First-principles data

Compound; Symmetry; System; Functional; Remark; Result; measured
monoclinic ZnGaS2Cl; P2/m; -; MACE-MPA-0 (machine-learned potential); -; lowest optical phonon frequency at Γ (imaginary shown as negative) -154.4 1/cm; -
B11 TiAg; -; pressurized to 3 GPa; LDA; doubtful; "density of electronic states g(E) within roughly 0.2 eV on either side of the Fermi level 0.514 states/eV per atom; mean Fermi speed 3.465 10⁵ m/s"; -
cubic VN; -; -; SevenNet-l3i5 (machine-learned potential); without LO-TO splitting; maximum zone-center phonon frequency (no LO-TO splitting) 111 1/cm; -
Zr2N2O; P1; -3% uniaxial strain along [001]; LDA; -; computed lowest direct bandgap 1.784 eV; -
rhombohedral MoAsBr; R3m; pressurized to 2 GPa; LDA; without LO-TO splitting; maximum zone-center phonon frequency (no LO-TO splitting) 316 1/cm; -
orthorhombic ordered InP0.8As0.2; Imm2; +1.5% uniaxial deformation along [010]; SevenNet-l3i5 (machine-learned potential); -; volume per atom 27.2 Å3/atom; -
rhombohedral FeNiC2O6; R-3; -; PET-OMat-S (machine-learned potential); not the ground state; bulk modulus B 114 GPa; -
orthorhombic Fe5Ge2Si; Pbam; -; PBE; -; computed lowest unoccupied minus highest occupied band energy on the Brillouin-zone sampling grid (can exceed the band gap, 0 if smaller than 0.1 eV) 0.00 eV; -
ordered W0.5Mo0.5Se2; -; freestanding sheet, isotropic in-plane strain of +4.5%; Stillinger-Weber (force field); -; "ΔE vs. the undeformed cell 52.42 meV per atom; mean in-plane 2D stress (positive = tensile) 5.400 N/m"; -
TaVO5; Pm; at 10 GPa; PET-OMAD-S (machine-learned potential); -; volume per atom 11.1 Å3/atom; TaVO5 (Pnma) at ambient pressure: volume 16.19 Å³/atom (diffraction)
monoclinic SnGeSb4Te8; Cm; (001) in-plane biaxial strain of -1.2%; PBEsol; -; "largest Sn–ligand distance in the first coordination shell 3.331 Å; (001) out-of-plane strain 0.853 %"; -
PdTiMoSe6; -; freestanding sheet, isotropic in-plane strain of +2.4%; PBE; -; "mean nearest-neighbour (NN) spacing 2.537 Å; vertical distance between the top and bottom atoms 3.807 Å; shortest Pd nearest-neighbour distance 2.474 Å; largest Pd–ligand distance in the first coordination shell 2.498 Å"; -
tetragonal InAl2Sb3; I-4m2; -; r2SCAN; -; lowest optical phonon frequency at Γ (imaginary shown as negative) 51.28 1/cm; -
orthorhombic TaNbO5; Pmc2_1; -; B3LYP; -; computed band gap 4.34 eV; -
CuPt-ordered Ga0.5Al0.5As; -; -; PBE; doubtful: it includes the strain energy of another functional's geometry; formation energy -0.22 eV/atom; -
tetragonal TiRuIrAl; P4mm; -; PET-OMat-S+D3(BJ) (machine-learned potential); without LO-TO splitting; maximum zone-center phonon frequency (no LO-TO splitting) 417 1/cm; -